Calculated properties

Task: estimate the HSE result for NaBiW2O8 (space group I-4).
Answer: calculated band gap 4.15 eV
When NaBiW2O8 (alloy, I41/a) is measured, the band gap is 3.47 eV (optical absorption).

Q: What does r²SCAN give for Li₃O₃Rh (space group Cm)?
A: The calculated band gap is 1.75 eV.

Task: estimate the r²SCAN result for table salt (space group I4/mcm).
Answer: calculated band gap 5.50 eV
Experiment gives NaCl (phase not stated) a band gap of 8.5 eV (approximate, exciton absorption not clearly separated, optical absorption).

Q: What does HSE give for BiI₆Tl₃ (space group C2/m)?
A: The calculated band gap is 1.02 eV.

Q: What does GGA-PBE give for PtSi₂ (space group Pa3̄)?
A: The calculated band gap is 0.00 eV.

Q: What does r²SCAN give for AuLi₃O₃ (space group P4₂/mnm)?
A: The calculated band gap is 2.34 eV.

Task: estimate the HSE result for PdSb2 (space group Pa-3).
Answer: calculated band gap 0.00 eV
In the lab, it shows a band gap of 0 eV (a metal, no gap).

Q: What does HSE give for LiLu₅S₈ (space group C2/m)?
A: The calculated band gap is 2.23 eV.

Task: estimate the GGA-PBE result for AuCa (space group Pnma).
Answer: calculated band gap 0.00 eV

Q: What does HSE give for MgH(BH4) (space group F222)?
A: The calculated band gap is 5.89 eV.

Task: estimate the GGA-PBE result for EuNi₅P₃ (space group Cmcm).
Answer: calculated band gap 0.00 eV

Task: estimate the r²SCANh result for Ba2BiO3I (space group R3).
Answer: calculated band gap 4.57 eV

Task: estimate the r²SCAN result for AcNO₂Si (space group P2₁).
Answer: calculated band gap 3.83 eV

Task: estimate the r²SCAN result for KSrZr2F11 (space group Immm).
Answer: calculated band gap 6.77 eV

Q: What does HSE give for NdO(OH) (space group P21/m) (remark: 4f levels left out)?
A: The calculated band gap is 5.47 eV.

Task: estimate the r²SCAN+rVV10 result for ClI₅Zr₃ (space group C2/m).
Answer: calculated band gap 0.38 eV

Q: What does HSE give for ClI₃ (space group P1̄)?
A: The calculated band gap is 1.88 eV.

Q: What does r²SCAN give for Au₈Be (space group P3̄m1) (no spin)?
A: The calculated band gap is 0.00 eV.

Q: What does r²SCAN give for CsF₇Te (space group R3)?
A: The calculated band gap is 4.38 eV.

Task: estimate the HSE result for AlCs₂F₆Na (space group Fm3̄m).
Answer: calculated band gap 9.20 eV

Q: What does HSE give for AlGeSe (space group R3̄m)?
A: The calculated band gap is 1.38 eV.

Q: What does HSE give for AuRbSe (space group Pmma)?
A: The calculated band gap is 1.90 eV.

Task: estimate the HSE result for Be₂H₇La (space group P4₁2₁2).
Answer: calculated band gap 3.18 eV

Q: What does HSE give for As₂K₄Zn (space group R3̄m)?
A: The calculated band gap is 1.32 eV.

Task: estimate the r²SCAN result for Al₃LuPd₂ (space group P6/mmm).
Answer: calculated band gap 0.00 eV

Task: estimate the r²SCAN result for ErO₄Sb (space group P2₁/c) (remark: 4f levels left out).
Answer: calculated band gap 3.28 eV

Q: What does DD-RSH-CAM with spin-orbit coupling give for CaIn₂P₂ (space group P6₃/mmc)?
A: The calculated band gap is 1.26 eV.

Task: estimate the r²SCAN result for CdClO₂Sb (space group Cmcm).
Answer: calculated band gap 2.00 eV

Task: estimate the HSE result for silver bismuth tungstate (space group I4̄).
Answer: calculated band gap 4.03 eV

Q: What does HSE give for MgTe (space group F-43m)?
A: The calculated band gap is 3.28 eV.
As measured, it has a band gap of 3.5 eV (quoted in the Experimental column of Table 1).

Q: What does HSE give for C₃K₂O₉Tl₄ (space group Cm)?
A: The calculated band gap is 4.32 eV.

Q: What does GW (G0W0@HSE06) give for AsCaRb (space group P4/nmm) (start: HSE06)?
A: The calculated band gap is 2.72 eV.